First-principles data

When a Ga-on-Pt substitution (Ga_Pt) in TiPtS2Se2 (P-3m1, trigonal) (site fraction 1/4) is calculated with rev-vdW-DF2, the lattice constant a is 3.546 Å, the lattice constant c is 10.93 Å, the mean distance from the doped site to its 6 nearest neighbours is 2.457 Å and the change in volume per atom is -0.892 %.
When Cs2CuNbSe4 (Fddd, orthorhombic) is calculated with PBEsol, the lattice constant a is 5.720 Å, the lattice constant b is 14.46 Å, the lattice constant c is 25.17 Å, the density is 4.712 g/cm³, the mean distance to the nearest neighbour is 2.720 Å and the shortest distance between two atoms is 2.409 Å. In the lab, it shows a = 5.804, b = 14.486, c = 25.418 Å (293 K, diffraction, on the paper's own axes).
We ran PBE on NiAl (Pmmn, orthorhombic) and found that its lattice constant a is 2.737 Å, its lattice constant b is 3.619 Å, its lattice constant c is 5.099 Å, its density is 5.633 g/cm³, its mean distance to the nearest neighbour is 2.467 Å and its shortest distance between two atoms is 2.467 Å. Measurements on NiAl (B2, Pm-3m) find a density of 5.9 g/cm³.
We ran r²SCAN on a Mg-on-Ag substitution (Mg_Ag) (site 3 of 3) in dyscrasite (Ag3Sb) (Pmm2, orthorhombic) (with 8.33% magnesium) and found that its lattice constant a is 3.233 Å, its lattice constant b is 4.710 Å, its lattice constant c is 5.217 Å, its mean distance from the doped site to its 12 nearest neighbours is 3.029 Å and its change in volume per atom is 0.678 %.
We ran PBE on a Ti-on-Ta substitution (Ti_Ta) in cubic Laves phase TaCr2 (with 12.5% titanium) and found that its lattice constant a is 6.919 Å, its mean distance from the doped site to its 16 nearest neighbours is 2.890 Å and its change in volume per atom is -0.432 %.
When a Sb-on-Sn substitution (Sb_Sn) in Ba2RuSnO6 (P4/mmm, tetragonal) (site fraction 1/4) is calculated with PBEsol, the lattice constant a is 4.017 Å, the lattice constant c is 8.224 Å, the mean distance from the doped site to its 6 nearest neighbours is 1.982 Å and the change in volume per atom is 0.115 %.
When an As-on-Se substitution (As_Se) (next to 2 Cd and 2 Hg) in MgCdHg2Se4 (Pmm2, orthorhombic) (site fraction 1/16) is calculated with r²SCAN, the lattice constant a is 4.322 Å, the lattice constant b is 8.659 Å, the lattice constant c is 6.092 Å, the mean distance from the doped site to its 4 nearest neighbours is 2.572 Å and the change in volume per atom is -0.206 %.
When As2S3 (C2/m) is calculated with r²SCAN+D3(BJ), the lattice constant a is 13.38 Å, the lattice constant b is 3.552 Å and the lattice constant c is 9.185 Å.